Calculated properties

r2SCAN+rVV10 gives monoclinic F3FeNiO (P2_1) a cell volume per atom of 10.9 A^3/atom. r2SCAN predicts that TiCd (Pm-3m) (no spin) has a cell volume per atom of 18.5 A^3/atom. As measured, TiCd (P4/nmm) has a volume of 18.88 Å³/atom (diffraction). PBE predicts that tetragonal TaNb4OsSi2 (tantalum niobium osmium silicide) (I4/mcm) has a cell volume per atom of 16.6 A^3/atom. PBE predicts that orthorhombic TlBeF3 (thallium beryllium fluoride) (Pnma) has a cell volume per atom of 17.3 A^3/atom. r2SCAN+U predicts that trigonal CsMnF4 (cesium manganese fluoride) (P3) has a cell volume per atom of 21.4 A^3/atom. Experiment gives CsMnF4 (P4/nmm) a volume of 16.66 Å³/atom (diffraction). r2SCAN+rVV10 predicts that FrFeSe2 (C2/c) has a cell volume per atom of 33.1 A^3/atom. r2SCAN+rVV10 gives monoclinic CrVO4 (chromium vanadium oxide) (Cc) a cell volume per atom of 9.8 A^3/atom. In the lab, CrVO4 (Cmcm) shows a volume of 11.38 Å³/atom (diffraction). r2SCAN predicts that FeB-type NiY has a cell volume per atom of 20.1 A^3/atom. In the lab, it shows a volume of 20.34 Å³/atom (diffraction).